Computed values

DFT (PBE) predicts that rhombohedral KBrF$_{2}$ in R$\bar{3}$m has a mean atomic volume of 25.5 A^3/atom.
r²SCAN+D3 predicts that monoclinic CsSbAsF$_{7}$ in P2$_{1}$ has a mean atomic volume of 18.9 A^3/atom.
DFT (r2SCAN) gives LiEuO2 in P21/c a mean atomic volume of 13.8 A^3/atom.
Experiment gives RbVF3 (Pm-3m) a volume of 14.63 Å³/atom (diffraction). r²SCAN+U predicts that rhombohedral RbVF$_{3}$ in R$\bar{3}$m has a mean atomic volume of 15.4 A^3/atom.
r²SCAN+U gives monoclinic Mn$_{5}$O$_{9}$ in C2/m a mean atomic volume of 10.1 A^3/atom.
DFT (r2SCAN) gives LiHfIrSn in P4mm a mean atomic volume of 18.4 A^3/atom.
DFT (PBE) predicts that TaRe5B2 in Amm2 (no spin) has a mean atomic volume of 12.9 A^3/atom.
DFT (r2SCAN) gives trigonal Ga$_{2}$HfSe$_{4}$ in P$\bar{3}$m1 a mean atomic volume of 26.1 A^3/atom.
DFT (r2SCAN) predicts that tetragonal MgIr$_{2}$Pt$_{2}$Zn$_{3}$ in P4/mmm has a mean atomic volume of 14.1 A^3/atom.
DFT (r2SCAN) gives V4SeS3 in P63/mmc a mean atomic volume of 16.5 A^3/atom.
r²SCAN+rVV10 predicts that monoclinic ZnSeO$_{3}$·H$_{2}$O in Cc has a mean atomic volume of 10.9 A^3/atom.
r²SCAN+U+rVV10 predicts that trigonal FeIrCl$_{6}$ in P$\bar{3}$1c has a mean atomic volume of 22.3 A^3/atom.
Experiment gives EuOI (P4/nmm) a volume of 24.41 Å³/atom (diffraction). r²SCAN+rVV10 gives tetragonal EuOI (europium oxyiodide) in P4/nmm a mean atomic volume of 24.5 A^3/atom.
r²SCAN+rVV10 predicts that Hg3PI3 in Pm has a mean atomic volume of 33.6 A^3/atom.
DFT (r2SCAN) gives LiBaAs in P63/mmc a mean atomic volume of 27.4 A^3/atom.
DFT (r2SCAN) predicts that cubic Y$_{12}$Ni$_{7}$ in Im$\bar{3}$ has a mean atomic volume of 23.4 A^3/atom.
r²SCAN+U+rVV10 gives tetragonal Cs$_{2}$NaMnBr$_{6}$ in I4/mmm a mean atomic volume of 32.0 A^3/atom.
Experimentally, As2O3 (P21/c) has a volume of 15.30 Å³/atom (diffraction). r²SCAN+D4 predicts that As2O3 in F-43m has a mean atomic volume of 11.6 A^3/atom.
Experimentally, BaAlGeH (P3m1) has a volume of 21.32 Å³/atom (300 K, diffraction). r²SCANh gives trigonal BaAlGeH in P3m1 a mean atomic volume of 21.4 A^3/atom.
DFT (r2SCAN) gives tetragonal CmCuPO in P4/nmm a mean atomic volume of 15.8 A^3/atom.
r²SCAN+rVV10 predicts that rhombohedral Cd$_{2}$P$_{2}$Se$_{6}$ (cadmium phosphorus triselenide) in R$\bar{3}$ has a mean atomic volume of 24.8 A^3/atom.
hybrid DFT (HSE06) predicts that tetragonal RbHgAsO$_{4}$ in I$\bar{4}$ has a mean atomic volume of 19.0 A^3/atom.
r²SCAN+D4 predicts that (C2H4O)(Br2) in Cmcm has a mean atomic volume of 15.3 A^3/atom.
DFT (r2SCAN) gives hexagonal BaRhPt$_{3}$Au in P$\bar{6}$m2 a mean atomic volume of 19.5 A^3/atom.
r²SCAN+rVV10 predicts that monoclinic LiCuAl$_{2}$Se$_{4}$ in Pc has a mean atomic volume of 22.1 A^3/atom.
Experimentally, SrI2 (Pbca) has a volume of 41.18 Å³/atom (diffraction). r²SCAN+rVV10 predicts that tetragonal SrI$_{2}$ (strontium iodide) in I4/m has a mean atomic volume of 55.2 A^3/atom.
r²SCAN+U predicts that monoclinic Ca$_{4}$MnO$_{5}$ in P2/m has a mean atomic volume of 13.3 A^3/atom.
DFT (r2SCAN) predicts that monoclinic K$_{2}$FeAu(CN)$_{4}$ in P2/m has a mean atomic volume of 19.9 A^3/atom.
HSEsol predicts that K2NiF4-type rubidium tetrafluorozincate has a mean atomic volume of 16.3 A^3/atom.
DFT (r2SCAN) gives CdFeS2 in R-3m a mean atomic volume of 18.1 A^3/atom.
In the lab, LiGaS2 (Pna21) shows a volume of 20.01 Å³/atom (diffraction). vdW-DF3-opt2 predicts that tetragonal LiGaS$_{2}$ (lithium thiogallate) in I$\bar{4}$2d has a mean atomic volume of 19.9 A^3/atom.
r²SCAN+rVV10 predicts that tetragonal ThIrI in P4/nmm has a mean atomic volume of 29.1 A^3/atom.